Calculations on tetragonal CdZn₃Te₄ (P4̄m2) (-0.8% biaxial strain in the (001) plane) with DFT (PBEsol) yield an energy relative to the unstrained cell of 0.698 meV/atom and a mean in-plane stress, positive in tension of -0.480 GPa.

In the lab, La2O3 (C-form, Ia-3) shows an optical gap of 5.6 eV (film, onset of strong absorption, UV absorption edge). Calculations on La2O3 (R-3c) with DD-r2SCANH yield a calculated smallest direct gap of 6.320 eV.

Calculations on tetragonal Sc₂InN₃ (I4/mmm) (+2.25% biaxial strain in the (001) plane, other dimensions held) with B3LYP yield a calculated smallest direct gap of 2.125 eV.

Calculations on trigonal CsAgHfF₆ (P312) with DFT (PBEsol) yield a bulk modulus of 20 GPa.

With AM05, we obtain for tetragonal InGaAl₂N₄ (P4̄2m) a hole mass (harmonic mean over directions) of 0.476 m_e.

With DFT (r2SCAN), we obtain for RbCaSbI6 (P312) (+0.75% biaxial strain in the (0001) plane) (remark: without LO-TO splitting) a highest zone-center phonon of 182 cm⁻¹.

Calculations on ScInGaN3 (P3m1) (at 3 GPa) with SCAN0 yield a calculated smallest direct gap of 3.978 eV.

Calculations on B2 PdAl (Pm-3m) (+2.4% biaxial strain in the (001) plane) with DFT (r2SCAN) (remark: doubtful: the k-mesh, or the interpolation on it, may be too coarse) yield a volume of 14.4 Å³ per atom.

With hybrid DFT (HSE06), we obtain for orthorhombic Ba₂Sb₂O₇ (Imma) a formation energy of -2.07 eV per atom.

With r2SCAN+rVV10, we obtain for tetragonal Lu₃RhNi₂ (P4/mmm) a density of states within about 0.2 eV of the Fermi level of 0.532 states/eV per atom.

Measurements on HgTe (zincblende, F-43m) find a band gap of 0.0 eV (298 K, zero-gap, direct). Calculations on trigonal HgTe (P3₂21) with sX-LDA yield a calculated smallest direct gap of 1.028 eV.

Calculations on rhombohedral V₃Mo₂ (R3̄m) (at 12 GPa) with DFT (PBEsol) yield a lowest optical phonon at the zone centre (negative if imaginary) of 222.5 cm⁻¹.

With DFT-LDA, we obtain for TaV5 (Cmmm) a density of states within about 0.2 eV of the Fermi level of 1.662 states/eV per atom.

With DFT (r2SCAN), we obtain for hexagonal YSH (P6̄m2) (+0.8% biaxial strain in the (11-20) plane) a lattice constant a of 3.763 Å, a lattice constant c of 3.777 Å, a density of 4.398 g/cm³, a mean distance to the nearest neighbour of 2.398 Å, a shortest distance from S to its first shell of neighbours of 2.868 Å and a longest distance from S to its first shell of neighbours of 2.885 Å.

In the lab, SrSi2 (I41/amd) shows a volume of 22.63 Å³/atom (diffraction). With PET-OMat-S (machine-learned potential), we obtain for beta-SrSi₂ a volume of 23.0 Å³ per atom.

Calculations on monoclinic Mg₂Zn₂Se₃Te (C2) with MACE-MPA-0 (machine-learned potential) yield a bulk modulus of 47 GPa.